Simulation summary

formula, space group, case, experiment, method, remark, result
CrRuP, "Pnma, orthorhombic", -, -, r²SCAN, -, onset energy of strong light absorption (abs. coeff. 10/μm) 0.981 eV; reflectance at 589 nm 54.74 %; refractive index n (λ = 589 nm) 4.793; k at 589 nm 2.967; refractive index n (λ = 193 nm) 1.933; k at 193 nm 2.019
Ta2TiSiC4, "P3m1, trigonal", P3m1 order with 10% unlike pairs, -, r²SCAN, -, energy relative to the P3m1 ordering with 40% unlike pairs 3.036 meV atom⁻¹
Zr2Ti2MoC4, "Cm, monoclinic", -1.5% biaxial strain in the (001) plane, -, r²SCAN, -, cell parameter a 9.776 Å; unit-cell edge length b 4.516 Å; lattice parameter c 6.977 Å; density ρ 6.350 g/cc; average distance from each atom to its closest neighbor 2.116 Å; distance from carbon to the closest atom in its first coordination shell 2.045 Å
KCaNb2O6, "Cmmm, orthorhombic", -, -, LDA, -, D(E) averaged from about 0.2 eV below to about 0.2 eV above E_F 0.176 states/eV per atom
ferroelectric orthorhombic ZrO2, -, +3% shear strain between [010] and [100], -, mBJ, doubtful, electron band mass 1.45 mₑ
Sc4ZrAg, "P4/mmm, tetragonal", -, -, r²SCAN, -, cell parameter a 3.240 Å; lattice parameter c 13.19 Å; density ρ 4.544 g/cc; average distance from each atom to its closest neighbor 3.078 Å
AuInGeSe2S2, "C2, monoclinic", +1.6% uniaxial strain along [100], -, GLLB-SC, doubtful, hole effective mass m_h* harmonically averaged over directions 1.374 mₑ
HfTaNb2Ni4Si8, "I4mm, tetragonal", spins ferromagnetic, -, r²SCAN, -, D(E) averaged from about 0.4 eV below to about 0.4 eV above E_F 0.430 states/eV per atom; spin polarization near the Fermi level -16.39 %; max. atomic spin moment m_s 0.429 μ_B
CeBiTe, "P4/nmm, tetragonal", -, "a = 4.459, c = 9.472 Å (single crystal, 298 K, single-crystal X-ray diffraction)", PBEsol, -, cell parameter a 4.414 Å; lattice parameter c 9.144 Å; density ρ 8.886 g/cc; average distance from each atom to its closest neighbor 3.178 Å; distance from bismuth to the closest atom in its first coordination shell 3.121 Å; d_max from Bi to its first coordination shell 3.412 Å
Nb2O5, "P-1, triclinic", at 16 GPa, -, r²SCAN+D3(BJ), -, hole effective mass m_h* harmonically averaged over directions 1.077 mₑ
Hf3TiS8, -, sheet, -, HISS, -, VBM depth below vacuum 7.31 eV
Au3Cu, Pmmn, -, Au3Cu (Pm-3m): volume 15.76 Å³/atom (diffraction), MACE-MPA-0 (machine-learned potential), -, volume per atom 16.8 Å³ per atom